DFT results

According to r²SCAN, orthorhombic barium metagermanate (temperature: 300) has a lattice contribution to the thermal conductivity at room temperature, maximized over direction (Boltzmann equation, r2SCAN functional) of 2.03 W m-1 K-1, an isotope-pure κph at room temperature, averaged over directions (BTE, r2SCAN) of 1.50 W m-1 K-1, a relative weight of four-phonon processes in the scattering of heat-conducting phonons at room temperature (r2SCAN Boltzmann transport) of 14.6 %, a Λ50 at room temperature (phonon BTE, r2SCAN) of 16.0 nm, a r2SCAN-BTE κl ∥ a at room temperature of 2.03 W m-1 K-1 and a lattice thermal conductivity along the b axis at room temperature (BTE, r2SCAN) of 1.37 W m-1 K-1.
According to Ziman's formula (on r2SCAN's electron-phonon coupling, with PBEsol's spin-orbit correction), Zr2CI2 (space group R-3m) has a phonon-limited TCR at room temperature (r2SCAN, including any SOC correction) of 0.421 % per K.
At the HSE06+D3 level, CsAgCdTeSe (space group Pnma) shows a calculated smallest direct band-gap energy Eg,dir of 1.06 eV, a calculated fundamental gap including spin–orbit effects of 0.94 eV, a density of 6.43 g/cm3 and a ΔE vs. competing phases of 23 meV atom⁻¹.
At the r²SCAN level, Fe7Co2 (space group P-3m1) shows an E_f of -0.1 eV/atom.
At the HSEsol level, KYSnS4 (space group P21) (remark: without LO-TO splitting) shows a top zone-centre optical mode of 404 cm-1.
At the r²SCAN level, the (110) surface of Ta2NbVIr4Ge4 (space group I-42m) (remark: may be polar) shows a surface energy of 2.5 J/m^2.
According to HSEsol, gallium monosulfide (space group R-3m) has a calculated energy band gap of 2.6 eV. In experiments on GaS (3-layer polytype, R-3m), the band gap is 2.55 eV (film, room-temperature photoluminescence).
According to r²SCAN, Li5Si3B12 (space group I-4m2) has a shear modulus of 64 GPa and a Young's modulus of 160 GPa.
At the Boltzmann equation in PET-MAD, on a structure that the potential relaxed and DFT didn't level, Rb2I4O11 (space group P21) (temperature: 300) shows a MLIP-BTE average phonon linewidth normalized by frequency at room temperature of 9.30 %.
At the LDA against the same mixture relaxed again level, Pd8Ge (space group Cmmm) (compare: mixture) shows a LDA energy relative to the mixture of competing phases of 40 meV atom⁻¹.
According to r²SCAN, NaLiBeF4 (space group I-4) (remark: without LO-TO splitting) has a top zone-centre optical mode of 797 cm-1.
At the isotropic Eliashberg theory in PBEsol level, C14 MoBe2 (space group P63/mmc) shows an isotropic Eliashberg Tc of 0.3 K.
At the r²SCAN level, the (103) surface of BeGeP2 (space group Pmma) shows a work function Φ of 5.1 eV.
According to r²SCAN, L21 ScPt2In has an E_f of -1.0 eV/atom.
According to a fit to the RPA's screening (on r2SCAN's bands), antimony telluride iodide (space group C2/m) has a range-separation parameter of 1.16 Å⁻¹.
At the DD-RSH-CAM with spin-orbit coupling level, Be2SeS (space group Pna21) shows a calculated Eg^dir − Eg (DD-RSH-CAM) of 0.24 eV.
At the optB86b-vdW level, CsPrCuTe3 (space group Cmcm) shows a density of 5.58 g/cm3, a ΔE vs. competing phases of 71 meV atom⁻¹ and a DOS at the Fermi level of 0.67 per eV per atom.
At the r²SCAN level, ScZr4Os5 (space group C2/m) shows a magnetization M of 0.0 μB/atom.
According to HSE, InGaTeO6 (space group P42nm) has a calculated energy band gap of 2.8 eV.
At the r²SCAN level, Li5Ga2Al2 (space group P-3m1) (spin-orbit: if heavy) shows a phonon-limited resistivity at room temperature along the most conductive direction (r2SCAN, with any spin-orbit correction) of 10.85 μΩ·cm, a maximum-to-minimum directional resistivity ratio from r2SCAN with any spin-orbit coupling correction of 1.11, a Ziman resistivity ρe-ph at T = 77 K (r²SCAN plus SOC correction, if any) of 1.43 μΩ·cm, a phonon-limited TCR at room temperature (r2SCAN, including any SOC correction) of 0.391 % per K, a Drude momentum relaxation time of electrons at room temperature in r2SCAN, with any spin-orbit coupling correction included of 18.9 fs and a r²SCAN intraband plasma frequency with spin-orbit coupling correction, if any of 4.71 eV.
At the r²SCAN level, Mg2Ge3O8 (space group C2/m) shows a density of 4.88 g/cm3, a ΔE vs. competing phases of 37 meV atom⁻¹ and an atomisation energy per atom of 5.10 eV/atom.
According to an independent-particle absorption spectrum (r2SCAN, shifted to G0W0's gap), Ta2O3Cl3 (space group Amm2) (gap: G0W0, wavelength: 428, thickness: 500) has a calculated absorption onset relative to the band gap of 0.69 eV, a refractive index at a wavelength of 428 nm of 2.01 and a birefringence (λ = 428 nm) of 0.272.
At the r2SCAN with the coupling to phonons level, Mo5C2 (space group C2/c) shows a linear specific heat coefficient at the r2SCAN level of 19.18 mJ/(mol K²).
According to r2SCAN+U, Cs3MoO4 (space group P-1) has a density of 5.11 g/cm3 and a ΔE vs. competing phases of 27 meV atom⁻¹.